{"formula": "hexagonal TlMo3Te3", "sg": "P63/m, no. 176", "xc": "a Pourbaix diagram (r2SCAN, with tabulated energies of ions and oxides)", "share of its atoms other than O and H that dissolve or leave as gas at pH 0 and 0 V [%]": 57, "volume of the solids with oxygen that it turns into at pH 0 and 0 V, over its own": 0.0, "driving force to decompose in water at pH 0 and 0 V [eV per atom]": 0.56}
{"formula": "triclinic PbMo6Se6S2", "sg": "P-1, no. 2", "xc": "a Pourbaix diagram (r2SCAN, with tabulated energies of ions and oxides)", "share of its atoms other than O and H that dissolve or leave as gas at pH 0 and 0 V [%]": 20, "volume of the solids with oxygen that it turns into at pH 0 and 0 V, over its own": 0.0, "driving force to decompose in water at pH 0 and 0 V [eV per atom]": 0.27}
{"formula": "NiTeI", "sg": "P42/mmc", "xc": "a Pourbaix diagram (r2SCAN, with tabulated energies of ions and oxides)", "share of its atoms other than O and H that dissolve or leave as gas at pH 0 and 0 V [%]": 67, "volume of the solids with oxygen that it turns into at pH 0 and 0 V, over its own": 0.0, "driving force to decompose in water at pH 0 and 0 V [eV per atom]": 0.48}
{"formula": "ullmannite-type NiSbSe", "xc": "a Pourbaix diagram (r2SCAN, with tabulated energies of ions and oxides)", "share of its atoms other than O and H that dissolve or leave as gas at pH 0 and 0 V [%]": 50, "volume of the solids with oxygen that it turns into at pH 0 and 0 V, over its own": 0.0, "driving force to decompose in water at pH 0 and 0 V [eV per atom]": 0.28}
{"formula": "monoclinic MoTeS", "sg": "P21/m, no. 11", "xc": "a Pourbaix diagram (r2SCAN+D4, with tabulated energies of ions and oxides)", "share of its atoms other than O and H that dissolve or leave as gas at pH 0 and 0 V [%]": 67, "volume of the solids with oxygen that it turns into at pH 0 and 0 V, over its own": 0.0}
{"formula": "trigonal NiTeSe", "sg": "P3m1, no. 156", "xc": "a Pourbaix diagram (r2SCAN, with tabulated energies of ions and oxides)", "share of its atoms other than O and H that dissolve or leave as gas at pH 0 and 0 V [%]": 67, "volume of the solids with oxygen that it turns into at pH 0 and 0 V, over its own": 0.0, "driving force to decompose in water at pH 0 and 0 V [eV per atom]": 0.17}